Calculated properties

Mg$_8$ZrHg$_7$ (Pmm2) / r²SCAN / ΔE$_f$ -0.21 eV per atom
NbMo6S8 (P-1) / r²SCAN / ΔE$_f$ -0.82 eV per atom
SrLaGaZrO$_6$ (P2$_1$) / HSEsol / atomic volume 12.4 Å³ per atom
PdHf$_7$O$_{16}$ (P1) / HSE06 / bandgap calculated with spin–orbit coupling (SOC) 3.21 eV
Li$_2$Ni$_2$Mo$_3$O$_{12}$ (P$\bar{1}$), elements: metals / r2SCAN+U / minimum anti-site pair energy 0.46 eV
SiC (P21) / r²SCAN / calculated smallest direct gap 2.95 eV; vs experimental value: SiC (3C, F-43m): smallest direct gap 6.0 eV (298 K)
Zr$_{12}$Sn$_2$RuO$_{28}$(AsO$_4$) (I$\bar{4}$2m) / r²SCAN / magnetization M 0.00 Bohr magnetons per atom
Ti$_3$Sb (Cmme) / r²SCAN / largest local moment 1.05 μ_B / μ_0M_s 0.00 T / absolute spin polarisation at the Fermi level 0.00 % / E(lowest non-FM order) − E(FM) -20.9 meV per magnetic atom
Ga$_2$GeSe$_2$Br$_2$ (R$\bar{3}$m) / r2SCAN+rVV10 / calculated E$_{gap}$ 1.54 eV
Sc$_8$Ti$_7$N$_{14}$ (C2/m) / r²SCAN / magnetization M 0.00 Bohr magnetons per atom
VB$_3$ (P6$_3$/mmc) / r²SCAN / atomic volume 7.8 Å³ per atom
SrMnGe (P4/nmm), compare: elements / RPBE / V$_0$ (RPBE) 24.93 Å³ per atom / RPBE formation energy -0.376 eV per atom / RPBE max. site moment 3.68 μ_B; vs experimental value: volume 24.26 Å³/atom (diffraction)
Zn8Ta7O24(NSO3) (Pm) / r2SCANh / magnetization M 0.00 Bohr magnetons per atom
GaAsO$_3$(111) surface (C2/c) / r2SCAN+rVV10 / surface energy γ 0.65 J m-2
PbHg$_5$Cd$_{12}$Se$_6$S$_{12}$ (Cm) / r2SCAN+rVV10 / modulus of rigidity (G) 12 GPa / Young's modulus E 32 GPa
ZnAl$_2$As$_2$Te (Cmc2$_1$) / r²SCAN / optical dielectric constant calculated with r2SCAN 8.23
Ba$_2$CBi (I$\bar{4}$2d) / r2SCAN+rVV10 / atomic volume 34.2 Å³ per atom
NaLiCuPO4 (P32) / r²SCAN / energy gain upon hole self-trapping 1.44 eV / self-trapped hole level depth 2.75 eV
strontium bromide (Pa$\bar{3}$) / HSE06 / calculated smallest direct gap 5.56 eV
KSm63 (Fm-3m) / r²SCAN (remark: 4f moments left out) / magnetization M 0.00 Bohr magnetons per atom
Sr$_{23}$BeZr$_4$O$_{32}$ (Cm) / PBE0 / calculated density 4.65 g/cc / formation energy ΔE$_{cp}$ relative to the most competing phases 39 meV per atom
Ca$_2$MnVO$_6$ (P2$_1$/c) / r²SCAN / atomic volume 10.4 Å³ per atom
Li2Cu12Ni2Te15 (Pm) / GGA-PBEsol / bulk modulus B 36 GPa
VSn$_3$ (P4$_2$/mnm) / r²SCAN / ΔE$_f$ 0.05 eV per atom
LuScMg$_4$Rh$_4$ (Amm2) / r²SCAN / atomic volume 17.8 Å³ per atom
La$_3$BiS$_6$ (P2$_1$/m) / r²SCAN / ΔE$_f$ -1.95 eV per atom
BaMo3O10 (P21/c) / HSE06 / calculated smallest direct gap 3.91 eV / bandgap calculated with spin–orbit coupling (SOC) 3.88 eV / calculated density 4.88 g/cc / formation energy ΔE$_{cp}$ relative to the most competing phases 18 meV per atom
BiTh$_2$TaO$_8$(103) surface (I$\bar{4}$2m) / r²SCAN / surface energy γ 1.04 J m-2
WMoC(011) surface (Pca2$_1$) / r²SCAN / surface energy γ 2.92 J m-2
Pb2Sn7Te10 (P4/mmm), (101) surface / r2SCAN+rVV10 / surface energy γ 0.33 J m-2
Hg$_2$Mo$_3$I$_5$Br$_3$ (P$\bar{1}$) / r2SCAN+rVV10 / ΔE$_f$ -0.46 eV per atom
CuZnSc$_2$GaO$_6$ (R3m) / r²SCAN / bulk modulus B 173 GPa